Calculated properties

crystal, space group, system, experiment, theory, calculated band gap [eV]
Sc₄N₂Se₃, C2/m, -, -, DFT (PBEsol), 1.18
VMoReSe₅Te, Cm, -, -, HSE06+D3(BJ), 1.09
Sc4TiAs5, I4/m, "(110) surface, 11.9 Å film", -, hybrid DFT (HSE06), 0.00
CaLaPd2As2, P-3m1, "(11-20) surface, 8.6 Å film", -, hybrid DFT (HSE06), 0.00
Bi₂Rh₂Y, Pmmn, "(0 1 0) slab, 4.7 Å film", -, hybrid DFT (HSE06), 0.00
MoTa₂N₃, P-62m, "(10-10) slab, 13.4 Å film", -, hybrid DFT (HSE06), 0.00
Mg₄S₂SeTe, P4mm, -, -, DFT (PBEsol), 1.18
TlNa₂PO₄, I-42m, -, -, hybrid DFT (HSE06), 4.75
Sn₄AgSb₅, I4/mmm, "(1 1 0) slab, 12.0 Å film", -, hybrid DFT (HSE06), 0.00
NiSrSi₂, -, "(11-20) thin film, about 10 Å thick (on the ordered crystal's own axes), with Pd for the outermost Ni", -, hybrid DFT (HSE06), 0.00
bismuth selenide bromide, P6₃mc, "ultrathin sheet, 1 layer", bulk BiSeBr (Pnma): band gap 1.5 eV (experimental value quoted from Springer Materials), HSE06+D3, 2.24
ordered Mg₀.₈Cd₀.₂Te, R3m, "(11-20) slab, 6.8 Å film", -, hybrid DFT (HSE06), 2.95
RbSbF₃Br, P-1, -, -, hybrid DFT (HSE06), 4.81
Hf3Te2, I4/mmm, "sheet, 2 layers", -, HISS, 0.00
Cu2Al, I41/amd, "(001) surface, 5.6 Å film", -, hybrid DFT (HSE06), 0.00
Ti₃CN₂, P4/nmm, "(0 0 1) slab, 12.7 Å film", -, hybrid DFT (HSE06), 0.00